optPBE-vdW predicts that a (0 0 1) slab of La₃In₂Ga₂ (C2/m) (7.8 Å thick film) has an E_vac − EF of 3.3 eV.

r2SCAN meta-GGA gives V₂Ru₃Ir₃ (P6̄m2) a unit-cell parameter a of 5.412 angstrom and a cell parameter along the c axis of 4.289 angstrom.

r2SCAN meta-GGA gives the (100) surface of Mg3Rh2Zn4 (C2/m) (4.2 Å film) a calculated energy gap of 0.0 eV.

r2SCAN meta-GGA gives Ti₃Hf₂C₂N₃ (R3̄m) a unit-cell parameter a of 3.117 angstrom and a cell parameter along the c axis of 38.01 angstrom.

HSE06 hybrid DFT gives Rh3Ga2S2 (R-3m) a bulk elastic modulus of 125 GPa.

HSE06 hybrid DFT predicts that a (0 1 0) slab of Cs₂CaClI₃ (Immm) (15.1 Å thick film) has an ionisation energy of 6.1 eV.

DFT (PBEsol) predicts that the neutral point defect V_C (site 2 of 2) in Ti₃Ta₃C₄Si₂ (P3̄m1) (48-atom cell, chemical potentials of the pure elements) has a ΔEf of 2.2 eV.

r2SCAN meta-GGA predicts that the point defect Al_Co in Sc₂RuCo (Fm3̄m) (substitution level 1/8) has a unit-cell parameter a of 6.331 angstrom, an average bond length at the dopant site (8 nearest neighbors) of 2.829 angstrom and a change in cell volume per atom of 1.576 %.

WC predicts that Sb substituting for Ge in Li2MgGeS4 (I-4) (1 in 5) has a calculated widest DOS gap near the Fermi level EF of 1.523 eV and a calculated E_LUMO − E_HOMO of 0.284 eV.

r2SCAN meta-GGA gives the neutral point defect Bi_Ti (site 2 of 2) in Ti₄InBiN₂ (P6̄m2) (32-atom cell, chemical potentials of the pure elements) a ΔEf of 5.1 eV.

Experiment gives YMn2Si2 (I4/mmm) an ordered moment of 2.4 μB (for Mn, 80 K, neutron powder diffraction). r2SCAN meta-GGA gives YMn2Si2 (I4/mmm) an average DOS within approximately ±0.2 eV of the Fermi level of 0.499 states/eV per atom, a near-EF spin polarization of -34.49 % and a maximum atom-resolved spin moment of 2.213 μB.

HSE06 hybrid DFT predicts that the (111) surface of Tl2PtCl6 (Fm-3m) (22.4 Å film) has a surface energy σ of 0.0 J/m^2.

r2SCAN+SOC predicts that the point defect Ge_Si in Hf₆NiSi₂ (P6̄2m) (substitution level 1/6) has an average DOS within approximately ±0.4 eV of the Fermi level of 0.795 states/eV per atom.

HISS predicts that a (1 0 0) slab of Be₄B (P4/nmm) (6.7 Å thick film) has an average DOS within approximately ±0.2 eV of the Fermi level of 0.145 states/eV per atom.

DFT-LDA gives the (001) surface of Ta3Au2 (I4/mmm) (7.6 Å film) an average DOS within approximately ±0.2 eV of the Fermi level of 0.992 states/eV per atom.

rMS-RPBEl gives the (100) surface of YbFe4Ge2 (P42/mnm) (3.5 Å film) an E_vac − EF of 4.2 eV.

HSE06 hybrid DFT gives G-phase MnAl₁₂ an average DOS within approximately ±0.4 eV of the Fermi level of 0.234 states/eV per atom.

r2SCAN+SOC predicts that a (0 1 0) slab of Ag₃Zn₃Ga₂ (C2/m) (8.5 Å thick film) (remark: doubtful: it includes the strain energy of another functional's geometry) has a surface energy σ of 0.9 J/m^2.

HSE06 hybrid DFT gives a (0 1 0) slab of In₂Al₃P₄Sb (Cm) (8.2 Å thick film) a surface energy σ of 0.7 J/m^2.

DFT (PBEsol) predicts that Ag₂Ga₂GeO₆ (C2/m) has a harmonic average of the effective mass of holes over crystal directions of 1.818 mₑ, a G_VRH of 37.03 GPa, an E_Hill of 100.8 GPa, a maximum phonon frequency at Γ (simulation cell) of 651.2 cm-1, a ν (Hill average) of 0.361 and a polycrystalline longitudinal sound velocity of 5.226 km/s.

BLYP predicts that F substituting for O (site 3 of 3) in Sc6O5 (C2/m) (1 in 15) has an average DOS within approximately ±0.4 eV of the Fermi level of 0.502 states/eV per atom.

HSE06 hybrid DFT predicts that a (1 0 0) slab of Na₂CrO₄ (I4̄2m) (11.0 Å thick film) has an ionisation energy of 7.7 eV.

HSE06 hybrid DFT predicts that Ba₄AsSe₂Cl (P2/m) has a calculated widest DOS gap near the Fermi level EF of 1.161 eV and a calculated E_LUMO − E_HOMO of 1.161 eV.

r2SCAN meta-GGA predicts that a (1 1 0) slab of YPdAuIn (F4̄3m) (4.8 Å thick film) has a mean nearest-neighbour distance of 2.783 angstrom, a slab thickness d between the centres of the outermost atoms of 2.560 angstrom and a minimum distance between any two atoms of 2.691 angstrom.